{"formula": "SrSiN2", "sg": "P21/c", "xc": "r²SCAN", "volume [Å³/atom]": 13.8, "experiment": "volume = 13.71 Å³/atom (150 K, diffraction)"}
{"formula": "rhombohedral LuBiO2", "sg": "R-3m, no. 166", "xc": "r²SCAN", "density [g/cm³]": 9.86, "energy above competing phases [meV/atom]": 114, "cohesive energy [eV/atom]": 5.64, "states at Fermi level [per eV per atom]": 0.11}
{"formula": "Ca3CdO4", "sg": "Cmmm", "xc": "HSE06 with spin-orbit coupling where it matters, over all directions", "mean electron mass [m_e]": 0.37}
{"formula": "trigonal MgAl2Ge2N4", "sg": "P-3m1, no. 164", "xc": "r²SCAN", "bulk modulus [GPa]": 58}
{"formula": "BaSe", "sg": "Pm-3m", "xc": "r²SCAN+rVV10", "volume [Å³/atom]": 30.9, "experiment": "BaSe (Fm-3m): volume = 35.94 Å³/atom (diffraction)"}
{"formula": "trigonal ZrBe2C2", "sg": "P-3m1, no. 164", "xc": "r²SCAN", "volume [Å³/atom]": 9.4}
{"formula": "monoclinic GeOsS", "sg": "P21/c, no. 14", "xc": "r²SCAN+rVV10", "bulk modulus [GPa]": 172}
{"formula": "rhombohedral KGe2(AsO4)3", "sg": "R-3, no. 148", "xc": "GGA-PBEsol", "density [g/cm³]": 4.32, "energy above competing phases [meV/atom]": 30}
{"formula": "tetragonal La3SbHO2Cl", "sg": "P4/nmm, no. 129", "xc": "r²SCAN+rVV10", "volume [Å³/atom]": 20.6}
{"formula": "tetragonal CaNdRu2Al2B", "sg": "I4mm, no. 107", "xc": "r²SCAN", "bulk modulus [GPa]": 83}
{"formula": "high-temperature hexagonal BaAl2O4", "xc": "r²SCAN+rVV10", "bulk modulus [GPa]": 97}
{"formula": "monoclinic BiPdO2", "sg": "P21/m, no. 11", "xc": "r²SCAN", "energy of formation [eV/atom]": -0.78}